Simulation summary

Within LDA, a two-dimensional crystal of CdI2-type HfS2 (1L) is found to have an electron affinity of 5.5 eV. ordered Hf0.2Ti0.8N (Immm, no. 71) was studied in r²SCAN+rVV10 (remark: doubtful: it includes the strain energy of another functional's geometry), where its formation energy equals -2.0 eV per atom. Within PBE, the (11-20) surface of Ga2O3 (R-3, no. 148) (7.6-Å-thick slab) is found to have an electron affinity of 5.7 eV. In the lab, Ga2O3 (β) shows an electron affinity of 4 eV (bulk). Within PBE, the (11-20) surface of Nb2AlC MAX phase (P63/mmc) (6.2 Å film) is found to have a density of states within about 0.2 eV of the Fermi level of 0.691 states/eV per atom. A sheet of HfSSe (P3m1) (1 layer) was studied in PBE+D3(BJ), where its electron affinity equals 5.0 eV. Within PET-OMat-S+D3(BJ) (machine-learned potential), Al2InGa9N12 (P31m) is found to have a longitudinal speed of sound in a polycrystal of 7.455 km/s, a transverse speed of sound in a polycrystal of 4.339 km/s and an elastic Debye temperature of 632.6 K. Within PBE, the (001) surface of SnSe2 (Fd-3m, no. 227) (5.5-Å-thick slab) is found to have a mean distance to the nearest neighbour of 2.636 Å, a distance between the film's outermost nuclei of 3.074 Å and a shortest distance between two atoms of 2.628 Å. Si replacing N (Si_N) (site 1 of 4) in AlB5N6 (R3, no. 146) (sublattice concentration 1/24) was studied in PBEsol, where its net spin moment of the cell equals 0.999 μB and its largest spin moment on one atom equals 0.230 μB. Pd replacing Ir (Pd_Ir) in Ga2IrLi (I4/mmm, no. 139) (12.5% Pd doping, +1.5% biaxial strain in the (001) plane) was studied in PBEsol, where its density of states within about 0.4 eV of the Fermi level equals 0.375 states/eV per atom. Fe2AsI (P-6m2, no. 187) was studied in MACE-MPA-0 (machine-learned potential), where its bulk modulus equals 48 GPa. Within LDA, the (11-20) surface of Al2NP (P3m1, no. 156) (7.0-Å-thick slab) is found to have an electron affinity of 3.8 eV. GaInS3 (R32, no. 155) was studied in PBE+D3, where its formation energy equals -0.6 eV per atom. Within revPBE, the (11-20) surface of CaCN2 (R-3m, no. 166) (5.6-Å-thick slab) is found to have an ionization energy of 3.9 eV. La replacing Y (La_Y) in YB2C2 (P4/mbm, no. 127) (sublattice concentration 1/8) was studied in r2SCAN, where its lattice constant a equals 5.344 Å, its lattice constant c equals 3.638 Å, its mean distance from the doped site to its 16 nearest neighbours equals 2.779 Å and its change in volume per atom equals 1.900 %. A two-dimensional crystal of Sc2Ge2S5 (P-3m1, no. 164) (1L) was studied in LDA, where its calculated band gap equals 1.0 eV. Within PBEsol, a (001) slab of Cu (thickness ~14 Å, Pd replacing the outermost Cu atoms) is found to have a mean distance to the nearest neighbour of 2.516 Å, a height between the outermost atoms of 12.82 Å and a distance from a replaced site to the nearest atom of the rest of the film of 2.624 Å. Within r²SCAN+D4, the (311) surface of ThB6 (Pm-3m, no. 221) (4.9-Å-thick slab) is found to have a calculated band gap of 0.0 eV. As measured, bulk ThB6 (CaB6 type, Pm-3m) has a band gap of 0 eV (a metal, no gap). Within PBEsol, the (100) surface of CoMo2S4 (C2/m, no. 12) (16.6-Å-thick slab) is found to have a density of states within about 0.2 eV of the Fermi level of 0.566 states/eV per atom. The (010) surface of In3PSb2 (Imm2, no. 44) (20.1-Å-thick slab) was studied in r2SCAN, where its calculated smallest direct gap equals 0.555 eV. NbMo3S8 (Pmm2) was studied in PBE+D3(BJ), where its lattice constant a equals 3.191 Å, its lattice constant b equals 11.91 Å and its lattice constant c equals 5.529 Å. Within PET-OMat-S (machine-learned potential), 1T-TaS2 (P-3m1) (remark: doubtful: it includes the strain energy of another functional's geometry) is found to have a formation energy of -1.0 eV per atom. When TaS2 (P63/mmc) is measured, the formation enthalpy is -354 kJ/mol (powder, Kubaschewski's thermochemical tables). ordered Zr0.5Ti0.5Cl4 (P2, no. 3) was studied in PET-MAD-S 1.6+D3(BJ) (machine-learned potential), where its shear modulus (Hill average) equals 7.87 GPa, its Young's modulus (Hill average) equals 19.74 GPa, its highest zone-centre vibration of the computed cell equals 446.0 cm⁻¹, its energy of mixing from ZrCl4 and TiCl4 in the P2/c structure equals 1.861 meV/atom and its Poisson's ratio (Hill average) equals 0.255. Ge replacing Ga (Ge_Ga) (site 2 of 6) in Ga6As5Bi (Cm, no. 8) (sublattice concentration 1/18) was studied in PBE, where its lattice constant a equals 13.79 Å, its lattice constant b equals 4.182 Å, its lattice constant c equals 11.79 Å, its mean distance from the doped site to its 4 nearest neighbours equals 2.524 Å and its change in volume per atom equals 0.713 %. LiSbS2 (P21/m, no. 11) was studied in PW91, where its formation energy equals -0.7 eV per atom. The (100) surface of AlGaO3 (Pmn21, no. 31) (9.2-Å-thick slab) was studied in PBE (remark: doubtful: it includes the strain energy of another functional's geometry), where its surface energy equals 0.9 J/m². Within PET-OMat-S (machine-learned potential), Ta2NbC2Si (I4mm) is found to have an elastic constant C44 of 52.18 GPa, a Poisson's ratio (Hill average) of 0.312, a longitudinal speed of sound in a polycrystal of 5.575 km/s, a transverse speed of sound in a polycrystal of 2.916 km/s and an elastic Debye temperature of 401.3 K. Within r²SCAN+D3(BJ)-ATM, a neutral Ge-site vacancy (V_Ge) (site 3 of 3) in SnGe3Si2N8 (Pm, no. 6) (28 atoms per supercell) is found to have a calculated widest gap near the Fermi level of 1.135 eV and a calculated gap between filled and empty levels of 0.000 eV. Within WC, Co2GeSi (P21) is found to have a volume of 11 Å³ per atom. Within MACE-MPA-0 (machine-learned potential), VAlC2 (P3m1, no. 156) is found to have an elastic constant C44 of 62.29 GPa. The (11-20) surface of Ag (R-3m, no. 166) (4.3-Å-thick slab) was studied in LDA (remark: doubtful: it includes the strain energy of another functional's geometry), where its surface energy equals 1.5 J/m². In the lab, Ag (Fm-3m) shows a mean surface energy of 1.13 J/m². Within LDA, a neutral S-site vacancy (V_S) (site 5 of 5) in W2Nb2S5Se3 (P3m1, no. 156) (36-atom supercell, elemental reference states) (remark: doubtful: it includes the strain energy of another functional's geometry) is found to have a formation energy of 4.1 eV. Within PBE+D3(BJ), the (11-20) surface of CuPt-ordered Ga2PAs (R3m) (7.8 Å film) is found to have an electron affinity of 4.0 eV.